{"compound": "ScInO₃", "space_group": "R32", "system": "under biaxial strain of -1.5% in the (0001) plane", "method": "PBEsol0", "theoretical lowest direct band-gap energy E_dir [eV]": 5.387}
{"compound": "ilmenite-type ZnGeO₃", "method": "GLLB-SC", "theoretical lowest direct band-gap energy E_dir [eV]": 4.170}
{"compound": "InGaAlN₃", "space_group": "Cmc2₁", "system": "at 2.5 GPa", "method": "HSE06@PBE", "theoretical lowest direct band-gap energy E_dir [eV]": 2.664}
{"compound": "GaTiTaO₆", "space_group": "P4₂nm", "system": "at 5 GPa", "method": "r2SCAN0", "theoretical lowest direct band-gap energy E_dir [eV]": 4.570}
{"compound": "SnO₂", "space_group": "P3₂21", "system": "keeping the TiO₂ lattice", "expt.": "unstrained SnO2 (tetragonal, P42/mnm): band gap = 3.6 eV", "method": "PBE0", "theoretical lowest direct band-gap energy E_dir [eV]": 4.370}
{"compound": "InGaPSb", "space_group": "P3m1", "system": "at 3 GPa", "method": "HSE06+D3(BJ)", "theoretical lowest direct band-gap energy E_dir [eV]": 0.856}
{"compound": "Mg₂CdZnS₄", "space_group": "I4̄2m", "system": "under biaxial strain of +1.2% in the (001) plane", "method": "HSE06@PBE", "theoretical lowest direct band-gap energy E_dir [eV]": 3.213}
{"compound": "spinel Co₃O₄", "expt.": "ordered moment = 3.02 μB (normal spinel, for Co)", "method": "HSEsol", "theoretical lowest direct band-gap energy E_dir [eV]": 2.991, "largest local magnetic moment (spin contribution) [Bohr magnetons]": 2.419}
{"compound": "CdZn₃Se₄", "space_group": "P4̄3m", "system": "keeping the CdZn₃S₄ lattice", "expt.": "CdZn3Se4 (alloy, F-43m): band gap = 2.46 eV (film, 15 K, photoluminescence)", "method": "HSE06@PBE", "theoretical lowest direct band-gap energy E_dir [eV]": 2.659}
{"compound": "BaBiO₂Br", "space_group": "I4mm", "system": "+1% strain applied along the [110] axis", "method": "HSE06@PBE", "theoretical lowest direct band-gap energy E_dir [eV]": 3.682}
{"compound": "HfSi₂O₆", "space_group": "C222", "system": "at 12 GPa", "method": "TPSS", "theoretical lowest direct band-gap energy E_dir [eV]": 5.294}
{"compound": "Sn₄S₅Se₃", "space_group": "Cm", "system": "Cm configuration, 54% heteroatomic pairs", "expt.": "SnS1.25Se0.75 (alloy, P-3m1): optical gap = 1.71 eV (300 K, piezoreflectance)", "method": "DFT-LDA", "theoretical lowest direct band-gap energy E_dir [eV]": 0.522}
{"compound": "Pb₂TiSnO₆", "space_group": "P4/mmm", "method": "DFT (PBE)", "theoretical lowest direct band-gap energy E_dir [eV]": 2.212}
{"compound": "Al2SeS", "space_group": "P-6m2", "system": "+1.6% biaxial strain in the (0001) plane, other dimensions held", "method": "PBE+D3(BJ)", "theoretical lowest direct band-gap energy E_dir [eV]": 2.043}
{"compound": "HfSnO₄", "space_group": "P4̄m2", "method": "WC", "theoretical lowest direct band-gap energy E_dir [eV]": 2.019}
{"compound": "GeSi3O8", "space_group": "Cmmm", "system": "+3% biaxial strain in the (001) plane", "method": "GW (G0W0 from PBE)", "theoretical lowest direct band-gap energy E_dir [eV]": 6.204}
{"compound": "BaSrTi2O6", "space_group": "P4/mmm", "system": "+2.4% uniaxial strain along [100]", "expt.": "BaSrTi2O6 (alloy, Pm-3m): smallest direct gap = 3.96 eV (film, optical transmittance)", "method": "HSE06 hybrid DFT", "theoretical lowest direct band-gap energy E_dir [eV]": 3.240}
{"compound": "SnPbO₂", "space_group": "P4mm", "system": "(001) in-plane biaxial strain of -4.5%, no out-of-plane cell relaxation", "method": "HSE06 hybrid DFT", "remark": "doubtful: the gap is so narrow that the bands may be crossed or inverted", "theoretical lowest direct band-gap energy E_dir [eV]": 2.175}
{"compound": "3C-SiC", "space_group": "F4̄3m", "expt.": "smallest direct gap = 6.0 eV (3C, 298 K)", "method": "SCAN", "theoretical lowest direct band-gap energy E_dir [eV]": 5.065}
{"compound": "Zn₄InGaO₇", "space_group": "P6₃/mmc", "method": "DFT-LDA", "theoretical lowest direct band-gap energy E_dir [eV]": 0.886}
{"compound": "MgLa₂TiO₆", "space_group": "P4/mmm", "method": "HSE06 hybrid DFT", "theoretical lowest direct band-gap energy E_dir [eV]": 3.366}
{"compound": "SrO2", "space_group": "I4/mmm", "method": "DFT (PBEsol)", "theoretical lowest direct band-gap energy E_dir [eV]": 2.760}
{"compound": "Ge₄SSe₂Te", "space_group": "Pm", "system": "under biaxial strain of -1% in the (001) plane", "method": "r2SCAN+rVV10", "theoretical lowest direct band-gap energy E_dir [eV]": 0.812}
{"compound": "TiSi₂GeO₈", "space_group": "P1̄", "system": "at 4 GPa", "method": "PBE0", "theoretical lowest direct band-gap energy E_dir [eV]": 4.285}
{"compound": "Ag₂SnCSiO₇", "space_group": "P2₁/m", "method": "DFT (PBE)", "theoretical lowest direct band-gap energy E_dir [eV]": 1.786}
{"compound": "rock-salt CaS", "space_group": "Fm-3m", "expt.": "smallest direct gap = 5.3 eV", "method": "PBE0", "theoretical lowest direct band-gap energy E_dir [eV]": 5.609}
{"compound": "SnHgSeTe", "system": "two-dimensional (2D) nanosheet", "method": "DFT-LDA", "remark": "doubtful: the gap is so narrow that the bands may be crossed or inverted", "theoretical lowest direct band-gap energy E_dir [eV]": 0.369}
{"compound": "PbNb₂O₆", "space_group": "R3", "system": "(0001) in-plane biaxial strain of +1%, no out-of-plane cell relaxation", "method": "HSE06@PBE", "theoretical lowest direct band-gap energy E_dir [eV]": 4.557}
{"compound": "WZ InP", "expt.": "InP (P63mc): band gap = 1.42 eV (nanostructure, 300 K, photoluminescence)", "method": "DFT-LDA", "theoretical lowest direct band-gap energy E_dir [eV]": 0.269}
{"compound": "AlNbO₄", "space_group": "Cmmm", "system": "under biaxial strain of -1% in the (001) plane", "method": "HSE06@PBE", "theoretical lowest direct band-gap energy E_dir [eV]": 3.439}
{"compound": "MgZnW2O8", "space_group": "P2", "system": "-2% biaxial strain in the (001) plane", "method": "DFT (PBE)", "theoretical lowest direct band-gap energy E_dir [eV]": 3.110}
{"compound": "elpasolite Cs2LiYCl6", "space_group": "Fm-3m", "system": "+2% uniaxial strain along [110], other dimensions held", "expt.": "unstrained Cs2LiYCl6 (Fm-3m): band gap = 7.5 eV (estimate from optical spectroscopy)", "method": "optB88-vdW", "theoretical lowest direct band-gap energy E_dir [eV]": 4.862}